{"formula": "PbSi2N4", "sg": "No. 9", "case": "lattice fixed to that of GeSi2N4", "xc": "HSE06@PBE", "calculated smallest direct gap [eV]": 3.108}
{"formula": "ordered Zr0.75Ti0.25S2", "sg": "No. 38", "case": "under 4.5 GPa pressure", "xc": "HSE06", "calculated smallest direct gap [eV]": 1.367}
{"formula": "rock-salt GaN", "sg": "No. 225", "expt.": "GaN (hexagonal, P63mc): band gap = 3.5 eV (0 K)", "xc": "HSE06+D3(BJ)", "calculated smallest direct gap [eV]": 3.623}
{"formula": "cubic perovskite TiSrO3", "case": "optimization started from an orthorhombic Pmmm cell", "expt.": "smallest direct gap = 3.77 eV (cubic perovskite, single crystal, 300 K, spectroscopic ellipsometry)", "xc": "GW (G₀W₀@PBE)", "calculated smallest direct gap [eV]": 3.736}
{"formula": "epsilon-FeSi", "sg": "P213", "expt.": "smallest direct gap = 0.08 eV (single crystal, 4.2 K, infrared reflectivity and THz spectroscopy)", "xc": "GW (G₀W₀@PBE)", "remark": "doubtful: the step to a band edge, which was taken from another method's bands, may not hold here", "calculated smallest direct gap [eV]": 0.213}
{"formula": "ordered Sc0.25Ga0.5Al0.25N", "sg": "No. 111", "xc": "HSE03", "calculated smallest direct gap [eV]": 3.740}
{"formula": "cubic TiBaO3", "expt.": "band gap = 3.41 eV (thermal gap from high-temperature equilibrium conductivity (above 600 C), conductivity minimum vs PO2)", "xc": "PBE+U", "calculated smallest direct gap [eV]": 2.187}
{"formula": "rutile SnO2", "sg": "No. 136", "case": "ε_biax = +1% in the (110) plane", "expt.": "unstrained SnO2 (P42/mnm): band gap = 3.5 eV (approximate)", "xc": "r2SCAN", "calculated smallest direct gap [eV]": 1.563}
{"formula": "ordered Ba0.5Sr0.5ZrO3", "sg": "No. 225", "case": "under 4 GPa pressure", "xc": "HSE06@PBE", "calculated smallest direct gap [eV]": 5.196}
{"formula": "ordered ZnS0.75Se0.25", "sg": "No. 156", "case": "+1.5% biaxial strain parallel to (0001), zero out-of-plane strain", "xc": "HSE06@PBE", "calculated smallest direct gap [eV]": 2.647}
{"formula": "NaSbSeTe", "case": "sheet, uniaxial strain ε_xx = +1.2%, x ∥ shortest lattice vector", "xc": "HSEsol", "calculated smallest direct gap [eV]": 0.501}
{"formula": "Na4ZrCO6", "sg": "C2", "case": "+3% biaxial strain in the (010) plane, other dimensions held", "xc": "LDA", "calculated smallest direct gap [eV]": 3.443}